Calculated properties

PET-OMat-S (machine-learned potential) predicts that HgAsSe₂ (R3̄m) has a Voigt–Reuss–Hill shear modulus of 11.88 GPa, a VRH Young's modulus of 33.14 GPa, a c11 of 82.81 GPa, a c12 of 38.57 GPa, a c13 of 39.52 GPa and a c33 of 72.50 GPa. PET-OMat-S (machine-learned potential) gives TiSi2C3 (I-4m2) a Voigt–Reuss–Hill shear modulus of 70.41 GPa, a VRH Young's modulus of 187.3 GPa, a c11 of 380.3 GPa, a c12 of 39.59 GPa, a c13 of 125.8 GPa and a c33 of 312.2 GPa. GGA-PBEsol gives α-quartz GeO₂ (P3₂21) a Voigt–Reuss–Hill shear modulus of 25.09 GPa, a VRH Young's modulus of 61.58 GPa, a c11 of 56.63 GPa, a c12 of 20.54 GPa and a c13 of 23.60 GPa. Experimentally, it has a C11 of 68.1 GPa (single crystal, Brillouin scattering), a C12 of 25.1 GPa (single crystal, Brillouin scattering) and a C13 of 32 GPa (single crystal, Brillouin scattering). Experimentally, GeO2 (amorphous) has a shear modulus of 18 GPa. Experimentally, GeO2 (amorphous, vitreous) has a Young's modulus of 45 GPa (77 K). PET-OMat-S (machine-learned potential) predicts that Zn₂AsBr (R3m) (remark: doubtful: it relaxed to a cell whose proportions differ from the given one's by over 8%) has a Voigt–Reuss–Hill shear modulus of 16.68 GPa, a VRH Young's modulus of 41.70 GPa, a c11 of 70.92 GPa, a c12 of 34.30 GPa, a c13 of 5.28 GPa and a c33 of 40.19 GPa. MACE-MPA-0 (machine-learned potential) predicts that ordered IrIn₁.₂₅Ga₀.₇₅ (P4̄3m) has a Voigt–Reuss–Hill shear modulus of 9.84 GPa, a VRH Young's modulus of 28.58 GPa, a c11 of 123.9 GPa, a c12 of 87.73 GPa, a c44 of 6.38 GPa and a Poisson's ratio (Voigt–Reuss–Hill average) of 0.452. LDA predicts that ScInN2 (P4/mmm) has a Voigt–Reuss–Hill shear modulus of 126.6 GPa, a VRH Young's modulus of 314.2 GPa, a c11 of 399.4 GPa, a c12 of 92.09 GPa and a c13 of 129.7 GPa. PBE+D3(BJ) predicts that Mg₂PCl (R3m) has a Voigt–Reuss–Hill shear modulus of 10.76 GPa, a VRH Young's modulus of 29.20 GPa, a c11 of 73.10 GPa, a c12 of 44.34 GPa and a c13 of 19.53 GPa. GGA-PBE gives Hf₂Si₂PBr (P4mm) (at the lattice parameters of Hf₂Si₂PCl) a Voigt–Reuss–Hill shear modulus of 84.93 GPa, a VRH Young's modulus of 210.6 GPa, a c11 of 230.2 GPa, a c12 of 85.18 GPa, a c13 of 92.21 GPa and a c33 of 215.1 GPa.